DFT results

At the GGA-PBEsol level, a (100)-oriented tetragonal Cu2S4SiSr surface (space group I-42m, tetragonal) (9.2 Å thick film) shows a calculated smallest direct gap of 1.345 eV. As measured, bulk Cu2S4SiSr (P31) has a smallest direct gap of 3.4 eV (powder, diffuse reflectance).
At the r2SCAN meta-GGA level, a (11-20)-oriented rhombohedral CdIn4P4Se surface (space group R3m, rhombohedral) (4.2 Å thick film) shows a surface energy of 0.52 J/m².
According to PBEsol+D3(BJ), a (110)-oriented tetragonal ordered Mg0.5Zn0.5Te surface (space group I-42d, tetragonal) (11.1 Å thick film) (remark: doubtful: it includes the strain energy of another functional's geometry) has a surface energy of 0.61 J/m².
According to r2SCAN meta-GGA, the (110) surface of MgAu2Bi (space group P4/mmm) (7.3 Å film) has a mean distance to the nearest neighbour of 2.862 Å, a distance between the film's outermost nuclei of 5.029 Å and a shortest distance between two atoms of 2.731 Å.
According to SOGGA, the V_Se^{0} defect in trigonal Pb2Se2SnTe (space group P-3m1, trigonal) (supercell size: 24 atoms, reference: pure elements) (remark: doubtful: it includes the strain energy of another functional's geometry) has a defect formation energy of 2.31 eV.
According to r2SCAN meta-GGA, LaCuIrGe2 (space group I-4m2) has a volume of 18.6 Å³ per atom.
At the GGA-PBEsol level, Sc2ZrTi3Nb2C8 (space group C2/m) shows a density of states within about 0.4 eV of the Fermi level of 0.183 states/eV per atom, a highest zone-centre vibration of the computed cell of 743.8 cm⁻¹ and an energy of mixing from ScZr2NbC4 and ScTi2NbC4 in the Imma structure of 24.37 meV/atom.
At the PBEsol0 level, CuAu-ordered CuInS2 (space group P-4m2, tetragonal) shows a calculated widest gap near the Fermi level of 1.863 eV and a calculated gap between filled and empty levels of 1.863 eV. As measured, CuInS2 (chalcopyrite) has a band gap of 1.5 eV (direct, rounded value).